Computed values

According to SCAN+rVV10, C1 O2 (Cmce) (under 0.5 GPa) has a calculated E_g of 7.19 eV.

According to B3PW91, AgAlS₂ (silver aluminum sulfide) (P3m1) (uniaxially strained by -0.5% along [11-20]) has a calculated E_g of 3.11 eV. Experimentally, unstrained AgAlS2 (chalcopyrite, I-42d) has a band gap of 3.13 eV.

At the HSE06 hybrid DFT level, Mg1 Na4 Se8 Si2 Zn1 (Amm2) shows a calculated E_g of 2.18 eV.

At the DD-PBE0 level, double perovskite Sr₂YTaO₆ (under 8 GPa) shows a calculated E_g of 6.06 eV. In experiments on Sr2YTaO6 (P21/c) at ambient pressure, the optical gap is 4.7 eV (at room temperature, from the onset of optical absorption).

At the HSE06 hybrid DFT level, As1 Bi1 Co2 S2 (P2₁) shows a calculated E_g of 1.16 eV.

At the DFT (PBEsol) level, FeSc₂Si₂ (iron scandium silicide) (Immm) shows a calculated E_g of 0.00 eV.

According to r2SCAN+D3(BJ), Ag4SeF2 (I4/mmm) has a calculated E_g of 1.03 eV.

At the DFT (PBEsol) level, Co₄ZnGaN₂ (cobalt zinc gallium nitride) (P-6m2) shows a calculated E_g of 0.00 eV.

At the HSE06 hybrid DFT level, C6H18Cr2N12 (R-3) (at 4 GPa) shows a calculated E_g of 4.41 eV.

According to HSE06 hybrid DFT, Li₂Ba₂BiSb (lithium barium bismuth antimonide) (Imma) (under biaxial strain of +1% in the (001) plane) has a calculated E_g of 0.76 eV.

At the HSE06+D3 level, C2H12F6N6Ti (C2/m) (+1.2% biaxial strain in the (001) plane) shows a calculated E_g of 4.58 eV.

At the GW (G0W0 from PBEsol) level, C14H6Br2O2 (P-1) shows a calculated E_g of 3.00 eV.

According to HSE06+D3(BJ), HfMoPtS6 (P3m1) has a calculated E_g of 0.00 eV.

According to rev-vdW-DF2, Al1 In3 N1 Sb3 (P3m1) (keeping the In₃AlNAs₃ lattice) has a calculated E_g of 0.00 eV.

At the rev-vdW-DF2 level, Mo2 Nb1 Se4 Te2 (P-6m2) shows a calculated E_g of 0.00 eV.

At the r2SCAN meta-GGA level, Al1 Ge1 La1 N2 O2 (P3m1) shows a calculated E_g of 1.24 eV.

At the GW (G0W0 from r2SCAN) level, C₁₈H₁₂ClN₃O₃ (P-1) shows a calculated E_g of 4.27 eV.

According to SCAN, Zr3Si5C8 (P3m1) has a calculated E_g of 1.07 eV.

At the vdW-DF2 level, Cd2 Hg6 S5 Se3 (P3m1) (keeping the Mg₂Hg₆S₅Se₃ lattice) shows a calculated E_g of 0.00 eV.

According to rMS-RPBEl, PbHfS₃ (lead hafnium sulfide) (R-3) (shear strain of +2.25% between the [11-20] and [0001] directions) has a calculated E_g of 1.32 eV.

According to r2SCAN meta-GGA, Y₂Li₂In intermetallic (P4/mbm) (keeping the Y₂Cu₂In lattice) has a calculated E_g of 0.00 eV.

According to r2SCAN meta-GGA, Mg2Sn2HgTe5 (Cm) has a calculated E_g of 0.00 eV.

At the DD-RSH-CAM level, MgMoN₂ (magnesium molybdenum nitride) (P6₃/mmc) (shear strain of +3% between the [11-20] and [0001] directions) shows a calculated E_g of 1.25 eV.

At the r2SCAN+D3(BJ) level, C4H8Cl2N8Zn (P21/c) (at 3 GPa) shows a calculated E_g of 4.81 eV.

According to LDA+SOC, TaRhAuZn intermetallic (I-4m2) has a calculated E_g of 0.00 eV.

At the HSE06 hybrid DFT level, Cu₃AuSn₆ intermetallic (R-3m) (uniaxially strained by -3% along [0001]) shows a calculated E_g of 0.00 eV.

At the DFT-LDA level, SrAl6 (P4/mmm) (on the lattice of SrGa6) shows a calculated E_g of 0.00 eV.

At the DFT-LDA level, NpAsS (P4/nmm) shows a calculated E_g of 0.00 eV.

At the BLYP level, MnO (Cm) (at 8 GPa) shows a calculated E_g of 0.27 eV. In experiments on MnO (Fm-3m) at ambient pressure, the band gap is 3.6 eV (298 K).

According to DFT (PBEsol), Ta₂W₃Mo₂ intermetallic (R-3m) (under biaxial strain of -1% in the (0001) plane) has a calculated E_g of 0.00 eV.

At the HISS level, W₂Mo₅Co intermetallic (Pmmm) shows a calculated E_g of 0.00 eV.

According to vdW-DF-cx, ZrIrNiSn (R3m) has a calculated E_g of 0.00 eV.